* cubic Cs2 F6 Mo1 Tl1 (space group Fm-3m): DFT (PBE) volume 22 Å³/atom [measured: volume = 20.72 Å³/atom (diffraction)]
* KNaTaNbO6 (space group Pmmm), -1.6% biaxial strain in the (100) plane: DFT (PBEsol) volume 12 Å³/atom
* hexagonal Al1 Au2 Sn1 (space group P-6m2), -0.75% strain applied along the [0001] axis: revPBE volume 22 Å³/atom
* monoclinic Ge1 Hg4 Se8 Sn1 (space group C2): PET-OMAD-S (machine-learned potential) volume 27 Å³/atom